Simulation summary

ScNiCu (space group Imma) was studied in r²SCAN, where its atomic volume equals 14 A^3/atom.

Sc$_5$Ge$_3$ (space group P6$_3$/mcm) was studied in r²SCAN, where its atomic volume equals 20 A^3/atom.

Within r²SCAN, Ba$_{24}$Sr$_{11}$VO$_{36}$ (space group P1) is found to have an atomic volume of 20 A^3/atom.

Ta$_2$CAs (space group P6$_3$/mmc) was studied in r²SCAN, where its atomic volume equals 14 A^3/atom.

Within HSE06, AgAl$_3$As$_2$Se$_2$ (space group P$\bar{4}$m2) is found to have an atomic volume of 24 A^3/atom.

Within r2SCAN+rVV10, Cs$_2$Na$_2$As (space group R$\bar{3}$m) is found to have an atomic volume of 49 A^3/atom.

inverse spinel CuCo$_2$O$_4$ (space group Imma) was studied in r²SCAN, where its atomic volume equals 10 A^3/atom.

Within r2SCAN+rVV10, RbBa$_4$Sb$_3$O (space group I4/mcm) is found to have an atomic volume of 37 A^3/atom.

Mg(IO$_3$)$_2$ (space group P3) was studied in r2SCAN+rVV10, where its atomic volume equals 14 A^3/atom.

Within r²SCAN, TmMgIn (space group P$\bar{6}$2m) is found to have an atomic volume of 24 A^3/atom.

Y$_4$BeI$_5$ (space group C2/m) was studied in r2SCAN+rVV10, where its atomic volume equals 32 A^3/atom.

Zr$_2$BS (space group R$\bar{3}$m) was studied in r2SCAN+rVV10, where its atomic volume equals 16 A^3/atom.

Within r²SCAN, La (space group P6$_3$/mmc) (nonmagnetic calculation) is found to have an atomic volume of 37 A^3/atom. Measurements on La (Fm-3m) find a volume of 37.30 Å³/atom (diffraction).

Within r²SCAN, Th5GeSe4 (space group Immm) is found to have an atomic volume of 27 A^3/atom.

TmV$_3$O$_9$ (space group C2/c) was studied in r²SCAN, where its atomic volume equals 18 A^3/atom.

Within r2SCAN+rVV10, CaB$_2$C$_6$ (space group Fmm2) is found to have an atomic volume of 11 A^3/atom.

TiMoC$_2$ (space group R$\bar{3}$m) was studied in GGA-PBEsol, where its atomic volume equals 10 A^3/atom.

Within r²SCAN, Pr$_2$Ni$_2$Au (space group Cmmm) is found to have an atomic volume of 21 A^3/atom.

Al4Bi3As (space group I-42m) was studied in r2SCAN+rVV10, where its atomic volume equals 29 A^3/atom.

chalcopyrite LiGaTe$_2$ was studied in r²SCAN, where its atomic volume equals 30 A^3/atom.

cubic PbTiO$_3$ was studied in r2SCANh, where its atomic volume equals 12 A^3/atom. When PbTiO3 (P4mm) is measured, the volume is 12.63 Å³/atom (diffraction).

Within r²SCAN, ZrFe$_3$ (space group P6$_3$/mmc) is found to have an atomic volume of 14 A^3/atom.

TmZnAl (space group P63/mmc) was studied in r²SCAN, where its atomic volume equals 20 A^3/atom.

Within r²SCAN, SrAlSiN$_3$ (space group Cc) is found to have an atomic volume of 12 A^3/atom.